RuCaB [P4/nmm, no. 129] was studied in vdW-DF3-opt2, where its magnetization M equals 0.0 μB per atom.
TiCr2S4 [C2/m, no. 12] was studied in r²SCAN, where its formation energy equals -1.2 eV per atom.
Within DD-r2SCANH with spin-orbit coupling, weberite-type Ca2Sb2O7 is found to have a theoretical band gap E_g of 5.2 eV. Experiment gives it an optical gap of 4.5 eV (from a Tauc plot, at an unstated temperature, by diffuse reflectance, on a powder).
Within HSE06, SnPtTe [P213, no. 198] is found to have a maximum directional lattice thermal conductivity κ_lat at T = 300 K (BTE with HSE06 force constants) of 11.82 W/m-K.
Within r²SCAN, Pd2CaGe2 [I4/mmm, no. 139] is found to have a formation energy of -0.7 eV per atom.
Within the Boltzmann equation for a metal (r2SCAN, scaled by Ziman's formula, with PBEsol's spin-orbit correction), Pb2Pd3P [P4132, no. 213] (spin-orbit: if heavy) is found to have a ρ_ph(77 K) from Ziman's resistivity formula of 32.62 micro-ohm cm.
The (11-23) facet of Pt3Te2 [R32, no. 155] was studied in r²SCAN, where its surface formation energy equals 0.7 J/m2.
Within r2SCAN+rVV10, Pd5Ca4P5 [Cmcm, no. 63] is found to have a formation energy of -1.1 eV per atom.